compound	symmetry	case	theory	remark	result	expt.
rock-salt CoO	Fm-3m	-	PBE+D3	D3 may have made this false	Co spin magnetic moment ms 2.38 Bohr magnetons	ordered moment 3.864 μB (for Co, 100 K, neutron powder diffraction)
K3SmGa3B12S12I	P6322	on the r2SCAN structure	G0W0@r2SCAN	4f levels left out	calculated band gap Eg 4.27 eV	optical gap 2.35 eV (diffuse reflectance)